We ran HSE06+D3(BJ) on MgBiSbF12 [P1] and found that its calculated band-gap energy is 5.2 eV.
When MgZnInSn [P3m1] is calculated with HSE06 hybrid DFT, the density of states within about 0.2 eV of the Fermi energy is 0.359 states/eV per atom and the average electron speed at the Fermi level is 8.997 10⁵ m/s.
We ran r2SCAN meta-GGA on Tl₂SiCl₆ [Fm3̄m] and found that its m_e* is 0.53 m₀.
We ran HSE12s on MgSbAs [I212121] and found that its calculated band-gap energy is 1.4 eV.
When CaCu2P [I-4m2] is calculated with HISS, the calculated band-gap energy is 0.0 eV.
When SrMgGa₄ [P6/mmm] is calculated with HSE06 hybrid DFT, the calculated band-gap energy is 0.0 eV.
When CsBeAs [C2/m] is calculated with r2SCAN meta-GGA, the formation energy from the elements is -0.6 eV atom⁻¹.
We ran PET-OMAD-S (machine-learned potential) on Cs₂CaCdSb₂ [P4̄m2] and found that its elastic stiffness constant C44 is 6.76 GPa, its Hill-averaged Poisson ratio is 0.272, its polycrystalline longitudinal sound velocity is 2.544 km s⁻¹, its transverse wave speed c_T in a polycrystalline solid is 1.423 km s⁻¹ and its Debye temperature Θ_D from the average sound velocity is 140.7 K.
We ran N12 on RbCsAg₃AuSb₂ [Cm] (remark: doubtful: it includes the strain energy of another functional's geometry) and found that its formation energy from the elements is -0.1 eV atom⁻¹.
We ran DFT (PBEsol) on Ca₂BiSbO₆ [R3̄] (constrained to the Ba₂BiSbO₆ lattice) and found that its lowest ω_opt(Γ) (< 0 if imaginary) is 84.49 cm⁻¹.
In experiments on SF6 (C2/m) at ambient pressure, the volume is 12.64 Å³/atom (diffraction). When bcc sulphur hexafluoride (at p = 4 GPa) is calculated with MACE-MPA-0+D3(BJ) (machine-learned potential), the volume is 13 Å³ per atom.
When Hf2Ni2Sn [Cmmm] is calculated with DFT (PBEsol), the formation energy from the elements is -0.6 eV atom⁻¹.
When tetragonal barium tungsten oxide (under biaxial strain of -1% in the (001) plane) is calculated with GW (G₀W₀@HSE06), the calculated E_g^dir is 7.647 eV.
As measured, unstrained MgSe (zinc blende, F-43m) has a band gap of 4.05 eV (300 K). We ran HSE06 hybrid DFT on NiAs-type magnesium selenide (under biaxial strain of +1% in the (0001) plane) and found that its calculated band-gap energy is 3.3 eV.
We ran r2SCAN meta-GGA on SrPd₂Au [R3̄m] and found that its basal-plane resistivity due to electron-phonon scattering at room temperature is 7.270 micro-ohm cm, its phonon-limited resistivity along the c axis at room temperature is 48.43 micro-ohm cm, its electron-phonon coupling constant λ is 0.291 and its mean free path of electrons at room temperature is 14.46 nm.
In experiments on BiVO4 (I41/amd), a = 7.307, c = 6.466 Å and the density is 6.25 g/cm³ (dreyerite, X-ray). When tetragonal zircon bismuth orthovanadate is calculated with r2SCAN meta-GGA, the length of lattice vector a is 7.310 Å, the c is 6.453 Å, the ρ is 6.240 g/cm^3, the ⟨d_NN⟩ is 1.830 Å and the average bond length from Bi to its 8 closest atoms is 2.449 Å.
When GeSi₇C₂ [R3m] (at p = 6 GPa) is calculated with MACE-MPA-0 (machine-learned potential) (remark: without LO-TO splitting), the highest-frequency Γ mode without LO–TO splitting is 675 cm⁻¹.
When Co₃CdN [Pm3̄m] is calculated with vdW-DF-cx (remark: doubtful: it includes the strain energy of another functional's geometry), the formation energy from the elements is -0.1 eV atom⁻¹.
We ran LDA (VWN) on PdRh₂Ga₃ [P4/mmm] and found that its density of states within about 0.2 eV of the Fermi energy is 0.382 states/eV per atom.
When AlSn₃Cu₂ [Fmm2] is calculated with DFT (PBEsol), the density of states within about 0.2 eV of the Fermi energy is 0.369 states/eV per atom.
We ran HISS+SOC on CaLaAgSe₃ [P2₁/m] (constrained to the CaLaAgTe₃ lattice) and found that its calculated E_g^dir is 2.405 eV.
When LiFePb2O6 [R3] is calculated with r2SCAN meta-GGA, the volume is 11 Å³ per atom.
When unstrained MgO (Fm-3m) is measured, the band gap is 7.8 eV (direct). We ran DFT (PBEsol) on MgO [P3m1] (+2.4% shear strain between [1-100] and [11-20]) and found that its calculated band-gap energy is 3.4 eV.
We ran r2SCAN meta-GGA on Ti₆MoWGe₄ [C2/m] and found that its lowest ω_opt(Γ) (< 0 if imaginary) is 100.1 cm⁻¹.
When Sc6InN7 [I4/mmm] is calculated with N12, the volume is 11 Å³ per atom.
When Sn₂SSe [I4₁/amd] is calculated with BEEF-vdW, the formation energy from the elements is -0.5 eV atom⁻¹.
We ran DFT (PBEsol) on BaMgB₂O₅ [C2] and found that its lowest ω_opt(Γ) (< 0 if imaginary) is 105.9 cm⁻¹, its relative permittivity ε_r (electronic contribution, averaged over directions) is 2.901 and its direction-averaged n(0) is 1.703.
We ran rVV10 on tin(IV) sulfide [R3̄m] (under biaxial strain of +1.6% in the (0001) plane) and found that its lowest ω_opt(Γ) (< 0 if imaginary) is 25.87 cm⁻¹.
We ran BEEF-vdW on MoFeCoSi [F4̄3m] and found that its density of states within about 0.2 eV of the Fermi energy is 0.710 states/eV per atom, its average electron speed at the Fermi level is 2.786 10⁵ m/s, its near-E_F spin polarization is 63.35 %, its isotropic shear modulus μ (Hill approximation) is 75.68 GPa, its Hill Young's modulus E_H is 204.7 GPa and its elastic stiffness constant C11 is 292.1 GPa.
When Sn₇C [Pmm2] (uniaxial strain ε = +1.5% along [001]) is calculated with r2SCAN meta-GGA, the volume is 30 Å³ per atom.
We ran r2SCAN-L on Na₂CuSiS₂Se₂ [Fmm2] (remark: doubtful: it includes the strain energy of another functional's geometry) and found that its formation energy from the elements is -0.7 eV atom⁻¹.
We ran r2SCAN meta-GGA on Cu₅Ge [R32] and found that its density of states within about 0.2 eV of the Fermi energy is 0.273 states/eV per atom.